Calculated properties

SevenNet-l3i5 (machine-learned potential) gives CaTi2Ir2 in I4/mmm (under 5 GPa) a cell volume per atom of 19.0 Å³/atom.
r2SCAN gives Ca3InAsO3 in P63/mmc a ρ of 3.294 g/cm3, a mean nearest-neighbour (NN) spacing of 2.252 Å, a lattice parameter a of 5.986 Å, a unit cell dimension c of 11.63 Å and a ⟨d⟩ from the In site to its 3 NNs of 1.940 Å.
HSEsol gives TiCr2 in Fd-3m (+1.5% biaxial strain in the (001) plane) a minimum optical phonon frequency ω_min at the Γ point (imaginary modes negative) of 240.0 cm^-1.
SG4 predicts that TaAl2Cu in P4/mmm has a calculated E_gap of 0.00 eV.
r2SCAN predicts that MoRuIrO6 in P3m1 has a lattice parameter a of 3.481 Å, a unit cell dimension c of 8.306 Å, a ρ of 9.246 g/cm3, a mean nearest-neighbour (NN) spacing of 2.076 Å, a distance from oxygen to the closest atom in its first coordination shell of 2.036 Å and a maximum distance from O to its first-shell neighbors of 2.462 Å.
PBEsol gives PbZn4Te2Se3 in Cm a cell volume per atom of 26.7 Å³/atom.
r2SCAN gives Zn3Si5 in R-3m a density of states N(E) averaged over approximately E_F ± 0.2 eV of 0.330 states/eV per atom.
r2SCAN predicts that LiNbO3-type ZnTiO3 (+3% (0001) biaxial strain) has a total (electronic + ionic) dielectric constant of 45.7. Experiment gives unstrained ZnTiO3 (R-3) a static permittivity of 19 (ceramic, at 10 GHz).
PBEsol predicts that Cs2GeP2 in Ibam (-2.4% (100) biaxial strain) has a calculated E_gap of 1.05 eV.
r2SCAN predicts that rock-salt CaO in Fm-3m (+0.8% uniaxial strain along [110]) (remark: without LO-TO splitting) has a maximum zone-center phonon frequency (no LO-TO splitting) of 289 cm^-1. In the lab, unstrained CaO (Fm-3m) shows a highest zone-centre phonon of 311 cm⁻¹.
PBEsol gives CaPb2SnTe4 in P4/mmm an electron effective mass of 0.12 m_e.
rev-vdW-DF2 predicts that La4PAsSb2 in P2/m (-1% uniaxial strain along [001]) has a density of states N(E) averaged over approximately E_F ± 0.2 eV of 0.138 states/eV per atom.
HSE06 predicts that chalcopyrite MgSiN2 (+3% (001) biaxial strain) has a calculated E_g (direct) of 4.969 eV. In experiments on MgSiN2 (Pna21), the smallest direct gap is 6.35 eV (film, optical transmittance).
r2SCAN predicts that TaNiB4 in Cmmm has a density of states N(E) averaged over approximately E_F ± 0.4 eV of 0.330 states/eV per atom.
r2SCAN-L predicts that ZrSe in P63/mmc has a density of states N(E) averaged over approximately E_F ± 0.4 eV of 0.413 states/eV per atom and a ΔE (vs. P-6m2 phase) of 95.70 meV/atom.
PBEsol predicts that Zn2SeTe in Pmc21 (remark: without LO-TO splitting) has a maximum zone-center phonon frequency (no LO-TO splitting) of 214 cm^-1.
PBEsol gives TiW2MoSi8 in Pmmm an elastic Debye temperature θ_D of 653.9 K.
PBEsol gives LaAgPb in P63mc a lattice parameter a of 4.863 Å, a unit cell dimension c of 7.751 Å, a ρ of 9.496 g/cm3 and a mean nearest-neighbour (NN) spacing of 2.988 Å.
rVV10 gives P2Se in P21/m (+1.5% (001) biaxial strain) a cell volume per atom of 22.9 Å³/atom.
r2SCAN gives ordered Sn0.5Ge0.25Si0.25 in P-4m2 (-0.5% (001) biaxial strain) a (001) out-of-plane strain of 0.409 %.
PBEsol predicts that ordered Ga0.2Al0.8Sb in I-4m2 has a ΔH_f of -0.10 eV atom⁻¹.
r2SCAN gives ordered W0.5Mo0.5Al in Pmmm a minimum optical phonon frequency ω_min at the Γ point (imaginary modes negative) of -106.2 cm^-1.
SCAN0 predicts that Li2BeSiSe4 in I-4 has a calculated E_g (direct) of 4.476 eV.
r2SCAN predicts that chalcopyrite CuInSe2 in I-42d has a ΔH_f of -0.56 eV atom⁻¹. As measured, CuInSe2 (I-42d) has a formation enthalpy of -200 kJ/mol.
r2SCAN gives SrZnO2 in P4/mmm a cell volume per atom of 13.8 Å³/atom. In experiments on SrZnO2 (Pnma), the volume is 13.90 Å³/atom (diffraction).
LAK predicts that PdMnO2 in R-3m has a density of states N(E) averaged over approximately E_F ± 0.2 eV of 0.449 states/eV per atom, an average Fermi velocity of 3.258 10⁵ m/s, a spin polarisation near the Fermi level of 55.46 % and a max. atomic spin moment m_s of 3.756 μ_B.
PBEsol predicts that Al4PBiSb2 in P-4m2 has a minimum optical phonon frequency ω_min at the Γ point (imaginary modes negative) of 40.22 cm^-1.
PBEsol gives Ga2Al3PSb4 in R3m ([0001], [11-20] shear strain component = +3%) an energy difference ΔE with respect to the unstrained lattice of 2.135 meV/atom and a stress in shear of 0.844 GPa.
HSE06+BSE predicts that Hf2N2O in I4/mmm has an index of refraction at 589 nm (excitons included) of 2.466.
WC gives TiPH in F-43m a density of states N(E) averaged over approximately E_F ± 0.2 eV of 0.659 states/eV per atom and an average Fermi velocity of 2.485 10⁵ m/s.
SevenNet-0 (machine-learned potential) predicts that ScGa2AlN4 in Pmm2 has a shear modulus (VRH average) of 72.16 GPa, a VRH-averaged elastic modulus E of 189.2 GPa, a Voigt-Reuss-Hill Poisson ratio ν_VRH of 0.311, a longitudinal sound velocity v_l (polycrystalline) of 7.572 km/s, a polycrystalline transverse sound velocity of 3.968 km/s and an elastic Debye temperature θ_D of 575.4 K.
PBEsol predicts that ScGaAl2N4 in P-42m ((001)-plane biaxial strain: +1.5%, cell clamped out of plane) has a calculated E_g (direct) of 3.116 eV.